Computed values

Al2In2NP3 (Amm2, no. 38)
functional: r2SCAN meta-GGA
a-axis lattice constant: 3.891 Å
length of lattice vector b: 7.636 Å
c-axis length: 10.79 Å
ρ_calc: 4.046 g/cc
mean nearest-neighbour distance: 2.221 Å
distance from aluminum to the closest atom in its first coordination shell: 1.943 Å

ordered Mg0.5Zn0.5O (I41/amd, no. 141), -2.25% biaxial strain in the (001) plane, other dimensions held
functional: GW (G₀W₀@r2SCAN)
calculated smallest direct gap: 5.629 eV
expt.: Mg0.5Zn0.5O (alloy, P63mc): band gap = 4.5 eV (film)

AuK2Cs2Cl3 (P4/mmm, no. 123)
functional: r2SCAN meta-GGA
formation energy from the elements: -1.70 eV/atom

Zr2Te (P63/mmc, no. 194)
functional: DFT (PBEsol)
remark: without LO-TO splitting
highest optical phonon frequency at Γ: 236 cm^-1

PtMo4 (R-3m, no. 166)
functional: DFT (PBEsol)
wavenumber of the lowest-lying optical phonon at the Brillouin zone centre (negative if imaginary): 107.3 cm^-1

ZrTiC (C2/m)
functional: r2SCAN+SOC
density of states N(E) averaged over approximately E_F ± 0.2 eV: 0.638 states/eV per atom

TaNb3Au (Cmmm)
functional: r2SCAN meta-GGA
average volume per atom: 17.8 Å³ per atom

ordered MgSi0.5Ge0.5O3 (C2/m, no. 12)
functional: r2SCAN meta-GGA
electron effective mass: 0.38 m₀

La2NiZn (Amm2), at 4.5 GPa
functional: DFT (PBEsol)
remark: without LO-TO splitting
highest optical phonon frequency at Γ: 207 cm^-1

ordered Cs0.5Rb0.5PbF3 (Pm, no. 6)
functional: DFT (PBEsol)
wavenumber of the lowest-lying optical phonon at the Brillouin zone centre (negative if imaginary): -29.48 cm^-1
orientationally averaged electronic relative permittivity ε_r,∞: 2.557
mean long-wavelength refractive index: 1.599

Ca2PtH4 (I4/mmm)
functional: BEEF-vdW
C13: 23.85 GPa
C33: 104.1 GPa
C44: 23.38 GPa
isotropic Poisson ratio (VRH): 0.240
longitudinal sound speed in the polycrystalline material: 4.078 km/s
v_t (polycrystal): 2.385 km/s

Sn3Al2SiO11 (P1, no. 1)
functional: SevenNet-0+D3(BJ) (machine-learned potential)
bulk modulus B_0: 38 GPa

LaAcK2S4 (P2/m, no. 10)
functional: DFT (PBEsol)
remark: without LO-TO splitting
highest optical phonon frequency at Γ: 251 cm^-1

ordered Sr2Zn0.5Cd0.5Bi2 (Cm, no. 8)
functional: SevenNet-l3i5+D3(BJ) (machine-learned potential)
remark: doubtful: it relaxed to a cell whose proportions differ from the given one's by over 8%
v_t (polycrystal): 1.352 km/s
Debye temperature from elastic constants: 140.6 K

PtSnHf2S8 (P3m1, no. 156)
functional: r2SCAN+rVV10
remark: without LO-TO splitting
highest optical phonon frequency at Γ: 367 cm^-1

ordered In0.5Al0.5P0.5As0.5 (P3m1, no. 156), at 2 GPa
functional: GFN1-xTB (tight binding)
average volume per atom: 23.1 Å³ per atom

Al3CuNiIr (P4mm, no. 99)
functional: DFT (PBEsol)
average volume per atom: 12.7 Å³ per atom

GaLiSeS (I212121, no. 24), -0.75% biaxial strain in the (001) plane
functional: HSEsol
wavenumber of the lowest-lying optical phonon at the Brillouin zone centre (negative if imaginary): 88.16 cm^-1

Sb2SnSe5 (P1, no. 1), -2.4% biaxial strain in the (001) plane
functional: r2SCAN+D3(BJ)
remark: without LO-TO splitting
highest optical phonon frequency at Γ: 251 cm^-1

Al4S4TeSe (Cm), -3% biaxial strain in the (100) plane
functional: r2SCAN+D3(BJ)
average volume per atom: 21.9 Å³ per atom

Al2TaHf (P4/mmm, no. 123)
functional: SCAN
density of states N(E) averaged over approximately E_F ± 0.2 eV: 0.579 states/eV per atom

Pb3Mg2S3Se2 (R-3m, no. 166), -1% biaxial strain in the (10-10) plane
functional: HSE06 hybrid DFT
remark: without LO-TO splitting
highest optical phonon frequency at Γ: 307 cm^-1

Fe4RuV (F-43m, no. 216), on the lattice of TaRuFe4
functional: TM
remark: doubtful
density of states N(E) averaged over approximately E_F ± 0.2 eV: 1.210 states/eV per atom
spin polarization near the Fermi level: -25.83 %
maximum spin magnetic moment on a single atom: 1.895 μB

ordered MgS0.8Te0.2 (I-4m2, no. 119), +2.25% biaxial strain in the (001) plane, other dimensions held
functional: HSE06 hybrid DFT
wavenumber of the lowest-lying optical phonon at the Brillouin zone centre (negative if imaginary): 58.04 cm^-1